Simulation summary

Calculations on t-Te (-1.2% [1-100] uniaxial strain) with LDA (remark: without LO-TO splitting) yield a highest Γ-point phonon frequency of 124 1/cm. Measurements on unstrained Te (P3221) find a highest zone-centre phonon of 141 cm⁻¹ (Raman at room temperature).
With PBE, we obtain for wurtzite InSb (under biaxial strain of -1.5% in the (0001) plane) (remark: without LO-TO splitting) a highest Γ-point phonon frequency of 173 1/cm. Measurements on unstrained InSb (zincblende, F-43m) find a highest zone-centre phonon of 179.6 cm⁻¹ (300 K, polarized micro-Raman).
With GFN1-xTB (tight binding), we obtain for a freestanding sheet of MoSe2 (remark: without LO-TO splitting) a highest Γ-point phonon frequency of 302 1/cm.
Calculations on RhNiAl2 (space group #123) (under biaxial strain of -2.4% in the (001) plane) with PET-OMat-S (machine-learned potential) (remark: without LO-TO splitting) yield a highest Γ-point phonon frequency of 371 1/cm.
With PBEsol, we obtain for Ga2AlN3 (space group I-4m2) (remark: without LO-TO splitting) a highest Γ-point phonon frequency of 733 1/cm.
Calculations on CuAu-ordered GaInSb2 (space group P-4m2) with PBEsol (remark: without LO-TO splitting) yield a highest Γ-point phonon frequency of 200 1/cm.
With LDA, we obtain for TiAs (space group Fm-3m) (on the lattice of ZrAs) (remark: without LO-TO splitting) a highest Γ-point phonon frequency of 197 1/cm.
With PET-OMat-S+D3(BJ) (machine-learned potential), we obtain for InGaAlAs3 (space group #8) (remark: without LO-TO splitting) a highest Γ-point phonon frequency of 350 1/cm.
With PBEsol, we obtain for B2 RuAl (space group #221) (remark: without LO-TO splitting) a highest Γ-point phonon frequency of 323 1/cm.
Calculations on TiO2 (space group P3121) (on the lattice of SnO2) with PBE (remark: without LO-TO splitting) yield a highest Γ-point phonon frequency of 941 1/cm. As measured, unstrained TiO2 (rutile, P42/mnm) has a highest zone-centre phonon of 826 cm⁻¹ (single crystal, B2g mode).
With MACE-MPA-0 (machine-learned potential), we obtain for gamma-TiAl (space group #123) (under biaxial strain of +2.4% in the (100) plane) (remark: without LO-TO splitting) a highest Γ-point phonon frequency of 241 1/cm.
With PBEsol, we obtain for GaAl2As3 (space group P3m1) (on the lattice of GaAl2P3) (remark: without LO-TO splitting) a highest Γ-point phonon frequency of 419 1/cm.
Calculations on L10 FePt (space group P4/mmm) (-0.5% biaxial strain in the (001) plane) with LDA (remark: without LO-TO splitting) yield a highest Γ-point phonon frequency of 241 1/cm.
With PET-OMat-S (machine-learned potential), we obtain for Cs4NBr (space group #215) (remark: without LO-TO splitting) a highest Γ-point phonon frequency of 193 1/cm.
Calculations on CsCl-type NiAl (+2% [111] uniaxial strain) with r2SCAN (remark: without LO-TO splitting) yield a highest Γ-point phonon frequency of 315 1/cm.
With MACE-MPA-0+D3(BJ) (machine-learned potential), we obtain for chalcopyrite CuGaSe2 (space group #122) ((001)-plane biaxial strain: +1.5%, cell clamped out of plane) (remark: without LO-TO splitting) a highest Γ-point phonon frequency of 227 1/cm. Experimentally, unstrained CuGaSe2 (chalcopyrite, I-42d) has a highest zone-centre phonon of 273 cm⁻¹ (single crystal, E mode, Raman).
With non-SCC DFTB (tight binding), we obtain for diamond (C) (uniaxial [001] strain of -3%, laterally clamped) (remark: without LO-TO splitting) a highest Γ-point phonon frequency of 1447 1/cm. Experiment gives unstrained C (diamond, Fd-3m) a highest zone-centre phonon of 1332 cm⁻¹ (single crystal, T2g, Raman).
With PET-MAD-S 1.6 (machine-learned potential), we obtain for a sheet of SnS2 (+3% biaxial strain in its plane) (remark: without LO-TO splitting) a highest Γ-point phonon frequency of 348 1/cm.
With PBE+D3(BJ), we obtain for NaCl-type LaS (remark: without LO-TO splitting) a highest Γ-point phonon frequency of 268 1/cm.
Calculations on ordered InGa0.5Al0.5O3 (space group #187) with PBE (remark: without LO-TO splitting) yield a highest Γ-point phonon frequency of 695 1/cm.
Calculations on Pb2AlTaO6 (space group #123) with SevenNet-l3i5+D3(BJ) (machine-learned potential) (remark: without LO-TO splitting) yield a highest Γ-point phonon frequency of 725 1/cm.
With LDA, we obtain for HfSnO4 (space group #65) (-0.5% [010] uniaxial strain) (remark: without LO-TO splitting) a highest Γ-point phonon frequency of 785 1/cm.
With GFN1-xTB (tight binding), we obtain for VMo3S6Se2 (space group #6) (remark: doubtful: it relaxed to a cell whose proportions differ from the given one's by over 8%; without LO-TO splitting) a highest Γ-point phonon frequency of 389 1/cm.
With MACE-MPA-0 (machine-learned potential), we obtain for Rh3Al4 (space group Cm) (remark: without LO-TO splitting) a highest Γ-point phonon frequency of 352 1/cm.
With MACE-MPA-0+D3(BJ) (machine-learned potential), we obtain for HgZnSeTe (space group R3m) (on the lattice of CdZnSeTe) (remark: without LO-TO splitting) a highest Γ-point phonon frequency of 174 1/cm.
Calculations on Sc2NiSe4 (space group #227) with PET-OMat-S (machine-learned potential) (remark: not the ground state; without LO-TO splitting) yield a highest Γ-point phonon frequency of 273 1/cm.
With PET-MAD-S 1.6 (machine-learned potential), we obtain for Zn6Bi3As (space group #166) (remark: without LO-TO splitting) a highest Γ-point phonon frequency of 180 1/cm.
Calculations on CdN2 (space group #139) with PBEsol (remark: without LO-TO splitting) yield a highest Γ-point phonon frequency of 2440 1/cm.
Calculations on TlAlTe2 (space group #140) with PBEsol (remark: without LO-TO splitting) yield a highest Γ-point phonon frequency of 331 1/cm.
With SevenNet-0 (machine-learned potential), we obtain for elpasolite Cs2LiLaCl6 (remark: without LO-TO splitting) a highest Γ-point phonon frequency of 253 1/cm.
With PBE, we obtain for NiAl5 (space group #123) (remark: without LO-TO splitting) a highest Γ-point phonon frequency of 305 1/cm.
With PBE, we obtain for ordered Mg0.5Zn0.5O (space group #166) ((0001)-plane biaxial strain: +1.5%, cell clamped out of plane) (remark: without LO-TO splitting) a highest Γ-point phonon frequency of 502 1/cm.